Computed values

* TiSe2, sheet, +1% biaxial strain in its plane: GGA-PBE workfunction 5.35 eV
* Zr2CN [R-3m]: PET-OMAD-S (machine-learned potential) volume per atom 12.2 Å^3/atom
* ZrHfSnPbO6 [No. 216], at the lattice parameters of PbSnHfTiO6: GGA-PBEsol directionally averaged hole effective mass (harmonic mean) 0.374 m_e
* SnAg3Pt3Sb [No. 25]: GGA-PBEsol N(E) within ~0.2 eV of E_F 0.423 states/eV per atom
* MnCu6Fe2F18 [P321]: PBE+U lattice parameter a 9.048 Å, c-axis length 4.839 Å
* LuOBiS2 [No. 129], at the lattice parameters of LaOBiS2: GGA-PBE computed VBM–CBM gap 0.86 eV
* NbTaC [No. 164], (11-20) biaxial strain, ε = +1.5%: GGA-PBE ε_zz (z normal to the (11-20) plane) -0.904 %
* PbCl2 [No. 186]: GW (G0W0 from PBE) computed VBM–CBM gap 4.52 eV; vs measured: PbCl2 (Pnma): band gap 4.86 eV (probably a direct gap, at an unstated temperature, from optical spectra, on microcrystals embedded in NaCl)
* VNb2TaO10 [No. 6], uniaxial strain ∥ [100]: -1.5%, transverse dimensions constant: GGA-PBEsol computed VBM–CBM gap 1.56 eV
* AlTlHfP2 [No. 115]: GGA-PBEsol lowest zone-center optical phonon frequency (negative if imaginary) 43.18 cm⁻¹
* ordered Hf0.5Zr0.5NiSn [No. 160], [0001] axis strained uniaxially by -2%: LDA mean ε_trans 0.561 %
* HfTiO4 [P21/m]: rev-vdW-DF2 (remark: doubtful) directionally averaged hole effective mass (harmonic mean) 1.646 m_e
* Ag3In3Bi2 [Pm], -2% biaxial strain in the (001) plane: r²SCAN N(E) within ~0.2 eV of E_F 0.372 states/eV per atom, ΔE vs. the undeformed cell 1.546 meV per atom, mean in-plane stress σ_∥ (positive = tensile) -0.580 GPa
* GaP [R-3m], +0.75% biaxial strain in the (0001) plane: HSE06@PBE computed E_g (direct) 1.893 eV; vs measured: unstrained GaP (phase not stated): smallest direct gap 2.77 eV (4 K)
* BiSbSe3 [No. 160]: MACE-MPA-0+D3(BJ) (machine-learned potential) VRH shear modulus G 16.28 GPa, Hill-averaged Young's modulus 42.41 GPa, C11 70.57 GPa, C12 27.45 GPa, C13 25.46 GPa, C33 38.98 GPa
* Ti3GeO8 [No. 65], +2.4% biaxial (010) strain at constant perpendicular cell length: rigid-ion Morse (force field) ΔE vs. the undeformed cell 21.36 meV per atom, mean in-plane stress σ_∥ (positive = tensile) 13.16 GPa